{"compound": "calcium oxide (CaO)", "system": "structure relaxed at the r²SCAN level", "method": "QSGW", "calculated VBM–CBM gap [eV]": 8.07, "measured": "band gap = 7.0 eV"}
{"compound": "monoclinic GdH₂NO₅", "space_group": "P2₁", "method": "rVV10", "mean atomic volume [A^3/atom]": 10.1, "measured": "volume = 10.11 Å³/atom (296 K, diffraction)"}
{"compound": "hexagonal BaO₁₁V₆", "space_group": "P6₃/mmc", "method": "r2SCAN+rVV10", "compression modulus [GPa]": 208}
{"compound": "monoclinic Nb₂O₁₅Pb₂Se₄", "space_group": "C2/c", "method": "DFT (PBEsol)", "a [Å]": 26.669, "lattice parameter b [Å]": 7.023, "cell length c [Å]": 7.656, "lattice angle β [deg]": 94.04}
{"compound": "post-perovskite calcium iridate", "method": "PBE+D3", "isotropic shear modulus [GPa]": 75.8, "Young's modulus of a randomly oriented polycrystal [GPa]": 198, "isotropic Poisson ratio ν": 0.305, "elastic stiffness c11 [GPa]": 382, "elastic stiffness c12 [GPa]": 99.0, "elastic stiffness c13 [GPa]": 76.4}
{"compound": "Cu3Au-type Cu₃Pt", "method": "DFT (r2SCAN)", "formation energy from the elements [eV atom⁻¹]": -0.16, "measured": "formation enthalpy = -43.19 kJ/mol (powder, direct synthesis calorimetry)"}
{"compound": "stannite copper cobalt tin sulfide", "method": "DFT (PBEsol)", "remark": "without LO-TO splitting", "top zone-centre optical mode [cm-1]": 335}
{"compound": "Ag2Nb(S2)(P2S6)", "space_group": "Pnma", "method": "PBE0", "calculated smallest valence-to-conduction band separation at the same k-point [eV]": 3.47}
{"compound": "rhombohedral Co₃Lu", "space_group": "R3̄m", "method": "r2SCAN+D4", "formation energy from the elements [eV atom⁻¹]": -0.15}
{"compound": "tetragonal zircon bismuth vanadate", "method": "BEEF-vdW, Reuss's bound, as under hydrostatic pressure", "compression modulus [GPa]": 100, "measured": "BiVO4 (C2/c): bulk modulus = 150 GPa"}
{"compound": "wolframite-type magnesium tungstate", "method": "r2SCAN, harmonic", "frequency of the highest optical mode at Γ with LO–TO splitting [cm-1]": 924}
{"compound": "demicheleite-(Cl) (bismuth sulfochloride)", "method": "PBE+D3", "a [Å]": 7.792, "lattice parameter b [Å]": 3.991, "cell length c [Å]": 9.769, "measured": "a = 7.75, b = 3.994, c = 9.976 Å (powder X-ray diffraction, on the paper's own axes)"}
{"compound": "cubic potassium manganese fluoride", "method": "AM05", "remark": "in its own antiferromagnetic order", "net spin moment [μB/atom]": 0.00}
{"compound": "tetragonal In₃Ru", "space_group": "P4₂/mnm", "method": "r2SCAN+rVV10", "longitudinal sound speed [km/s]": 4.55, "vT [km/s]": 2.57, "θD [K]": 302, "measured": "Debye temperature = 258 K (single crystal, calorimetric, specific heat)"}
{"compound": "TlSe-type thallium indium ditelluride", "method": "DFT (r2SCAN)", "a [Å]": 8.657, "cell length c [Å]": 7.278, "measured": "a = 8.494 Å"}
{"compound": "cubic rubidium calcium fluoride (RbCaF₃)", "space_group": "Pm3̄m", "method": "vdW-DF2", "calculated VBM–CBM gap [eV]": 6.22, "measured": "band gap = 10.8 eV (perovskite, impurity luminescence excitation spectrum)"}
{"compound": "rhombohedral titanium trifluoride", "space_group": "R3̄c", "method": "r2SCAN+rVV10", "spin magnetic moment of Ti [μ_B]": 0.72}
{"compound": "wolframite indium tantalate", "space_group": "P2/c", "method": "DFT (PBEsol)", "formation energy from the elements [eV atom⁻¹]": -2.42}
{"compound": "PbCl2-type barium bromide", "method": "LAK", "a [Å]": 8.393, "lattice parameter b [Å]": 5.023, "cell length c [Å]": 10.068, "measured": "a = 8.276, b = 4.956, c = 9.919 Å (quoted from Brackett et al., on the paper's own axes)"}
{"compound": "monoclinic tin selenohypodiphosphate (Sn₂P₂Se₆)", "space_group": "P2₁/c", "method": "BEEF-vdW", "calculated smallest valence-to-conduction band separation at the same k-point [eV]": 1.54, "measured": "band gap = 1.73 eV (single crystal)"}
{"compound": "rock-salt ZrN", "space_group": "Fm-3m", "method": "rev-vdW-DF2", "mean atomic volume [A^3/atom]": 12.0, "measured": "volume = 11.99 Å³/atom (diffraction)"}
{"compound": "BiCu3S3", "space_group": "P212121", "method": "r2SCAN+rVV10", "atomization energy per atom [eV atom⁻¹]": 3.74}
{"compound": "ZrIr", "space_group": "Pm-3m", "method": "optB86b-vdW", "a [Å]": 3.286, "measured": "a = 3.318 Å (diffraction)"}
{"compound": "orthorhombic LiMgO₄V", "space_group": "Cmcm", "method": "RPBE", "static dielectric constant κ": 10.5, "measured": "static permittivity = 9.1 (microwave dielectric measurement)"}